DFT results

DFT (PBEsol) run on LiAgCuS₂ [C2/m, No. 12], on the lattice of LiAgCuSe2 finished: density of states N(E) averaged over approximately E_F ± 0.2 eV = 0.328 states/eV per atom
DFT-LDA run on NiFe [R-3m, No. 166] finished: magnetic moment = 1.55 μB/atom [experiment: Fe0.5Ni0.5 (alloy, Fm-3m): saturation moment per atom 1.69 μB (experimental value quoted from Swartzendruber et al.)]
DFT-LDA run on Al₂TaNbO₈ [Pnc2, No. 30] (remark: doubtful: it includes the strain energy of another functional's geometry) finished: formation energy per atom = -3.34 eV per atom
HSE06 hybrid DFT run on alpha-WO₃ [P4/ncc, No. 130] finished: calculated band gap = 2.14 eV [experiment: WO3 (γ, monoclinic I): band gap 2.6 eV (298 K)]